First-principles data

* PrRbO2 in R-3m: hybrid DFT (HSE06) (remark: 4f levels left out) computed direct band gap 4.81 eV, computed band gap with SOC 4.73 eV
* CaSrSi in Pnma: hybrid DFT (HSE06) computed direct band gap 0.86 eV, computed band gap with SOC 0.85 eV
* Ga2CdS4 in C2: HSEsol computed direct band gap 2.92 eV, crystal density 4.05 g/cm³, energy relative to the most stable decomposition products 26 meV per atom; vs expt.: Ga2CdS4 (defect chalcopyrite, I-4): density = 4.03 g/cm³; Ga2CdS4 (thiogallate, I-4): smallest direct gap = 3.25 eV (300 K, forbidden transition, optical)
* Zn8P2SeS3Br2 in P1: hybrid DFT (HSE06) computed direct band gap 2.74 eV, computed band gap with SOC 2.71 eV, crystal density 4.29 g/cm³, energy relative to the most stable decomposition products 14 meV per atom
* NaYSiO4 in Pnma: hybrid DFT (HSE06) computed direct band gap 6.25 eV
* ZnLa2BaSe5 in P21/c: hybrid DFT (HSE06) computed direct band gap 2.82 eV
* NaBaSnTaO6 in F-43m: hybrid DFT (HSE06) computed direct band gap 5.53 eV, crystal density 7.03 g/cm³, energy relative to the most stable decomposition products 10 meV per atom
* Tl3NbO4 in Pmn21: hybrid DFT (HSE06) computed direct band gap 3.51 eV, computed band gap with SOC 2.65 eV, crystal density 6.81 g/cm³, energy relative to the most stable decomposition products 37 meV per atom
* AlCo3O6 in R3: hybrid DFT (HSE06) computed direct band gap 3.94 eV
* ZrZn2K2S5 in Cmcm: hybrid DFT (HSE06) computed direct band gap 1.59 eV, computed band gap with SOC 1.56 eV
* Al2Os3Ru3MgSi7 in P-1: hybrid DFT (HSE06) computed direct band gap 0.88 eV, computed band gap with SOC 0.86 eV
* HfSc2HgS6 in I41/amd: hybrid DFT (HSE06) computed direct band gap 1.47 eV, computed band gap with SOC 1.44 eV
* CdPbCaF6 in P-3m1: r2SCAN+rVV10 computed direct band gap 4.04 eV
* Al28MgO42 in P3: hybrid DFT (HSE06) computed direct band gap 2.45 eV
* Mo2MnLu2O12 in Pbcn: hybrid DFT (HSE06) computed direct band gap 1.90 eV
* W4K2O13 in P-3: hybrid DFT (HSE06) computed direct band gap 3.87 eV
* Ba2TeS in R-3m: hybrid DFT (HSE06) computed direct band gap 2.70 eV, computed band gap with SOC 2.08 eV
* Sc2Sr3Li2O5Te2 in I4/mmm: hybrid DFT (HSE06) computed direct band gap 3.54 eV, computed band gap with SOC 2.95 eV
* Mo2Nb3RbO14 in Imm2: hybrid DFT (HSE06) computed direct band gap 2.59 eV, computed band gap with SOC 2.56 eV, crystal density 4.62 g/cm³, energy relative to the most stable decomposition products 72 meV per atom
* MgAl2GeP4 in I-4: hybrid DFT (HSE06) computed direct band gap 2.12 eV, computed band gap with SOC 1.95 eV
* MgHg2CdTe4 in I-42m: hybrid DFT (HSE06) computed direct band gap 1.11 eV
* V2ZnCeO8 in C2/m: hybrid DFT (HSE06) computed direct band gap 3.60 eV, crystal density 4.33 g/cm³, energy relative to the most stable decomposition products 38 meV per atom
* CuLiI2 in I-42d: HSE06+D3 computed direct band gap 3.90 eV, computed band gap with SOC 3.68 eV, crystal density 4.80 g/cm³, energy relative to the most stable decomposition products 28 meV per atom
* Ta2La2O7Cl2 in C2/m: hybrid DFT (HSE06) computed direct band gap 4.27 eV
* V2O5 in Ama2: hybrid DFT (HSE06) computed direct band gap 2.65 eV, crystal density 2.39 g/cm³, energy relative to the most stable decomposition products -38 meV per atom; vs expt.: V2O5 (Pmmn): smallest direct gap = 2.3 eV (powder, diffuse reflectance); V2O5 (orthorhombic, Pmmn): density = 3.36 g/cm³
* BiNaO3 in Pnma: hybrid DFT (HSE06) computed direct band gap 1.48 eV
* Ca2SrO3 in P-3m1: hybrid DFT (HSE06) computed direct band gap 5.31 eV, computed band gap with SOC 4.99 eV
* ZrHfCa2N4 in P2/m: hybrid DFT (HSE06) computed direct band gap 1.41 eV, computed band gap with SOC 1.37 eV
* Ir2La2BaH12Te in C2/m: DFT (r2SCAN) computed direct band gap 2.07 eV
* Zn2NHF2 in Cc: hybrid DFT (HSE06) computed direct band gap 3.74 eV
* Al3InP4 in Pmc21: hybrid DFT (HSE06) computed direct band gap 2.55 eV
* V2Mg2O7 in C2/m: hybrid DFT (HSE06) computed direct band gap 4.18 eV